PBE+D4 run on rock-salt bismuth monoselenide, at 3 GPa finished: cell volume per atom = 26.8 Å³/atom [experiment: BiSe (Fm-3m) at ambient pressure: volume 26.87 Å³/atom (diffraction)]
PBE+rVV10L run on TiZr2N3 (space group P-3m1) finished: cell volume per atom = 11.2 Å³/atom
r²SCAN+rVV10 run on ZrSiGe2 (space group P-4m2) finished: cell volume per atom = 25.0 Å³/atom
Stillinger-Weber (force field) run on zinc-blende mercury telluride, under uniaxial strain of -0.8% in the [110] direction finished: cell volume per atom = 33.6 Å³/atom [experiment: unstrained HgTe (F-43m): volume 33.50 Å³/atom (diffraction)]
GGA-PBE run on AgMnAsS3 (space group Cc) (remark: not the ground state) finished: cell volume per atom = 22.2 Å³/atom
DFT-LDA run on cubic niobium carbide, (001)-plane biaxial strain: +1.6% finished: cell volume per atom = 11.0 Å³/atom [experiment: unstrained NbC (Fm-3m): volume 11.16 Å³/atom (diffraction)]
GGA-PBEsol run on CdZnS2 (space group R3m), under uniaxial strain of -0.8% in the [0001] direction finished: cell volume per atom = 21.8 Å³/atom
GGA-PBEsol run on Cs2Ag2TiSe4 (space group P42/mcm) finished: cell volume per atom = 29.3 Å³/atom
MACE-MPA-0 (machine-learned potential) run on inverse Heusler Ti2CoSi, (001)-plane biaxial strain: -1% finished: cell volume per atom = 13.4 Å³/atom
RPBE run on α-quartz silica (space group P3_221) finished: cell volume per atom = 14.0 Å³/atom [experiment: volume 12.57 Å³/atom (diffraction)]
GGA-PBEsol run on HfZr2MoC2N2 (space group Cm), (001)-plane biaxial strain: +2.25% finished: cell volume per atom = 12.4 Å³/atom
SevenNet-0 (machine-learned potential) run on IrLi3N (space group Pm-3m) finished: cell volume per atom = 11.5 Å³/atom